DFT results

When GeNi<sub>2</sub>PtSi<sub>4</sub> [P2/m, no. 10] is calculated with DFT-PBEsol, the calculated VBM–CBM gap is 0.0 eV.
When Ge<sub>3</sub>Ti<sub>5</sub> [P6<sub>3</sub>/mcm, no. 193] (-1% (11-20) biaxial strain) is calculated with MACE-MPA-0 (machine-learned potential), the strain energy is 2.283 meV atom⁻¹ and the half-trace of the in-plane stress tensor (compression negative) is -2.283 GPa.
When ordered Ge<sub>0.5</sub>Si<sub>0.5</sub>O<sub>2</sub> [Cmmm, no. 65] (under an applied pressure of 6 GPa) is calculated with DFT-PBE, the volume is 9 Å^3/atom.
We ran DFT-PBEsol on zinc aluminate spinel and found that its CBM effective mass is 0.33 m₀.
We ran PET-OMat-S (machine-learned potential) on ReMoS2Se2 [P-6m2] (remark: doubtful: it includes the strain energy of another functional's geometry) and found that its ΔH<sub>f</sub> is -0.5 eV per atom.
We ran TPSS on HfO<sub>6</sub>Pb<sub>2</sub>Ti [Amm2, no. 38] (remark: doubtful: it includes the strain energy of another functional's geometry) and found that its ΔH<sub>f</sub> is -2.5 eV per atom.
We ran PBE+D3(BJ) on O1-nickel dioxide [P-3m1, no. 164] (-0.75% (0001) biaxial strain) (remark: without LO-TO splitting) and found that its maximum zone-center phonon frequency (no LO-TO splitting) is 639 cm⁻¹.
When Sc2PbS4 [Pnma] (+3% uniaxial strain along [001], other dimensions held) is calculated with DFT-PBE, the mean nearest-neighbour (NN) spacing is 2.665 angstrom, the shortest center-to-vertex distance in the Sc coordination polyhedron is 2.579 angstrom and the longest Sc bond length in the first coordination shell is 2.693 angstrom.
When a sheet of BiSbSe<sub>3</sub> is calculated with revPBE+D3(BJ), the E<sub>vac</sub> − E<sub>CBM</sub> is 4.5 eV.
In the lab, ScN (Fm-3m) shows a bulk modulus of 221 GPa (powder, synchrotron XRD in a diamond anvil cell to 53.9 GPa). We ran DFT-PBEsol on h-scandium nitride [P6<sub>3</sub>/mmc, no. 194] and found that its B<sub>0</sub> is 171 GPa.
When AlIn<sub>5</sub>N<sub>6</sub> [P31m, no. 157] is calculated with PET-OMat-S (machine-learned potential), the volume is 15 Å^3/atom.
We ran DFT-PBEsol on ordered MnSe<sub>0.5</sub>Te<sub>0.5</sub> [P-6m2, no. 187] (uniaxial strain ε = -2.4% along [0001]) and found that its avg. Fermi velocity v<sub>F</sub> is 3.181 10⁵ m/s, its largest atomic spin magnetic moment is 3.635 Bohr magnetons, its strain energy is 3.052 meV atom⁻¹ and its tension-positive uniaxial stress is -1.751 GPa.
We ran SevenNet-0 (machine-learned potential) on Ge<sub>3</sub>N<sub>8</sub>Si<sub>2</sub>Sn [Pm, no. 6] (uniaxial strain ε = -1.6% along [010]) and found that its strain energy is 3.244 meV atom⁻¹ and its tension-positive uniaxial stress is -5.140 GPa.
We ran DFT-PBE on ordered RuGe<sub>0.25</sub>Si<sub>0.75</sub> [R3, no. 146] and found that its a is 6.724 angstrom, its c lattice constant is 8.348 angstrom, its D<sub>calc</sub> is 8.551 g/cm^3 and its mean nearest-neighbour (NN) spacing is 2.411 angstrom.
When rock-salt scandium phosphide (under an applied pressure of 8 GPa) is calculated with MACE-MPA-0 (machine-learned potential) (remark: without LO-TO splitting), the maximum zone-center phonon frequency (no LO-TO splitting) is 354 cm⁻¹.
When Zn3P2 (P42/nmc) is measured, the band gap is 1.5 eV (tetragonal, direct). We ran DFT-r2SCAN on alpha-zinc phosphide [P4<sub>2</sub>/nmc, no. 137] and found that its calculated smallest direct gap is 0.664 eV.